First-principles data

Compound	Symmetry	Case	Method	Remark	Result	experiment
SnSi4CGe4	I-4m2	-	AM05	doubtful: it includes the strain energy of another functional's geometry	E_f 0.3 eV per atom	-
orthorhombic ordered Ta0.5Nb0.5As	Imm2	+1.2% (001) biaxial strain	DFT-r2SCAN	without LO-TO splitting	highest phonon wavenumber at q = 0 (without LO–TO splitting) 259 1/cm	-
orthorhombic RhAgPtNiAl4	Pmmm	-	vdW-DF-C09	-	density of states within about 0.2 eV of the Fermi energy 0.379 states/eV per atom	-
hexagonal Co3Ni	P-6m2	+1% (0001) biaxial strain	WC	-	net magnetization 1.4 μB/atom	-
YV4Cu3O12	Im-3	-	PET-OMat-S (machine-learned potential)	-	volume 10 Å^3/atom	-
tetragonal Nb4Ru5Al	P4/mmm	-	vdW-DF-cx	-	density of states within about 0.2 eV of the Fermi energy 0.918 states/eV per atom	-
B2 strontium oxide	-	-	r2SCANh	-	volume 15 Å^3/atom	SrO (Fm-3m): volume 14.99 Å³/atom (diffraction)
orthorhombic Rb2Ag2HfSe4	C222	-	MACE-MPA-0 (machine-learned potential)	-	bulk modulus K 20 GPa	-
cubic Mo6IrRh	Pm-3	-	DFT-HSE06	-	E_f 0.0 eV per atom	-
Pb2ZnWO6	I4/m	at 12 GPa	DD-RSH-CAM	-	computed lowest direct bandgap 3.854 eV	-
monoclinic La3POS2	C2/m	-	DFT-PBEsol	-	volume 26 Å^3/atom	-
hexagonal Sc3As2Se	P6_3/mmc	with the lattice vectors of Sc3As2Te	DFT-r2SCAN	-	density of states within about 0.4 eV of the Fermi energy 0.350 states/eV per atom	-
monoclinic InAl2N2Sb	Cm	-	DFT-HSE06	-	minimum optical phonon frequency ω_min at the Γ point (imaginary modes negative) 63.78 1/cm	-
P4SO6	P21/c	-	r2SCAN+D3(BJ)	-	electron effective mass 1.46 mₑ	-
tetragonal CaLaCd	I4mm	-	DFT-PBEsol	without LO-TO splitting	highest phonon wavenumber at q = 0 (without LO–TO splitting) 141 1/cm	-
Y4Ag2ZnGa	R-3m	-	r2SCAN-L	-	density of states within about 0.2 eV of the Fermi energy 0.751 states/eV per atom	-
monoclinic Pd8InSn2	C2/m	with the lattice vectors of Au8InSn2	DFT-r2SCAN	-	ΘD (elastic) 161.3 K	-
monoclinic Cd2Ge3O8	C2/m	[100] axis strained uniaxially by +2.4%	DFT-PBEsol	-	computed lowest direct bandgap 1.663 eV	-
tetragonal LuFeSi	P4/nmm	-	mBEEF	-	density of states within about 0.2 eV of the Fermi energy 0.670 states/eV per atom	-
trigonal Ge3Cl4Br2	P-3m1	with the lattice vectors of Sn3Cl4Br2	GLLB-SC	-	harmonic average of the effective mass of holes over crystal directions 1.922 mₑ	-
TiCo	Pm-3m	+2% biaxial strain in the (110) plane	DFT-HSE06	-	net magnetization 0.5 μB/atom	-
MgPb4SSe4	I4/m	-	AM05	-	electron effective mass 0.20 mₑ	-
monoclinic NiAg5In4	C2/m	-	DFT-r2SCAN	-	min. Ni–1NN distance 2.585 angstrom; longest Ni–neighbour distance in the first coordination sphere 2.788 angstrom	-
BaCuNiF6	C2	-	MS2	-	net magnetization 0.3 μB/atom	-